Calculations on Sr2BiCl2 (I4/mmm) with HSE yield a computed energy band gap of 0.00 eV. With HSE, we obtain for Br1 Cl4 Cs2 I1 S1 (I4mm) a computed energy band gap of 2.15 eV. With HSE06+D3(BJ), we obtain for YNiNS (R-3m) a computed energy band gap of 0.00 eV. With GGA-PBEsol, we obtain for Au1 Ba2 F1 O2 (R-3m) a computed energy band gap of 2.20 eV. Calculations on Al8 Ca1 Cd1 O14 (C2) with HSE yield a computed energy band gap of 5.20 eV. Calculations on Ca4Zn4S5Se3 (P3m1) with DFT-LDA yield a computed energy band gap of 1.20 eV. With r²SCAN+SOC, we obtain for Ba2 Bi1 O6 Os1 (R-3) (remark: not the ground state) a computed energy band gap of 0.69 eV. With WC, we obtain for Au2 S4 Si1 Zn1 (I-42m) a computed energy band gap of 0.28 eV. With GGA-PBEsol, we obtain for L12 CrPt3 (Pm-3m) (+1.5% biaxial strain in the (001) plane, other dimensions held) a computed energy band gap of 0.00 eV. As measured, SrZn2Ge2 (I4/mmm) has a band gap of 0 eV (metallic, no gap). Calculations on SrZn2Ge2 (P-3m1) with r²SCAN yield a computed energy band gap of 0.00 eV. With HSE, we obtain for F6 Sc1 Y1 (Fm-3m) a computed energy band gap of 9.32 eV. With HSE, we obtain for Co1 Pd2 Sc3 (P4/mmm) a computed energy band gap of 0.00 eV. Experiment gives BaMoO4 (I41/a) an optical gap of 4.43 eV (at an unstated temperature, by optical absorption, on a single crystal). With AM05, we obtain for tetragonal barium molybdate(VI) (biaxial ε∥ = -0.75%, (001) plane) a computed energy band gap of 4.13 eV. Calculations on Cu1 In1 Sn1 Te4 (I-4) with evGW@r²SCAN yield a computed energy band gap of 1.25 eV. With HSE, we obtain for As1 Ni5 Si1 (P4/mmm) (-1% axial strain in the [001] direction) a computed energy band gap of 0.00 eV. With optB86b-vdW, we obtain for Cu1 Ni1 Te1 (F-43m) (biaxial ε∥ = -1%, (001) plane) a computed energy band gap of 0.00 eV. With r²SCAN+SOC, we obtain for In2 Pt1 (Fm-3m) (+2.25% strain along [110], no Poisson relaxation) a computed energy band gap of 0.00 eV. With HISS, we obtain for WV3S8 (P-6m2) a computed energy band gap of 0.00 eV. Calculations on Co1 Hf2 N1 (Cmcm) (-1.6% axial strain in the [010] direction) with HSEsol yield a computed energy band gap of 0.00 eV. With r²SCAN0, we obtain for Al1 As4 Ga1 In1 V1 (Pm) (+2.4% axial strain in the [100] direction) a computed energy band gap of 2.01 eV. With GGA-PBEsol, we obtain for Hf3 O8 Si1 (I-42m) a computed energy band gap of 4.54 eV. Calculations on ordered Al0.5InGa0.5O3 (P-6m2) with HSE yield a computed energy band gap of 3.57 eV. Measurements on unstrained Ge1 Hf2 (I4/mcm) find a band gap of 0 eV (metallic, no gap). With HSE, we obtain for Ge1 Hf2 (I4/mcm) (under +3% shear between [001] and [110]) a computed energy band gap of 0.00 eV. With HSE, we obtain for Cu1 Na2 P1 S4 (I-4) a computed energy band gap of 3.40 eV.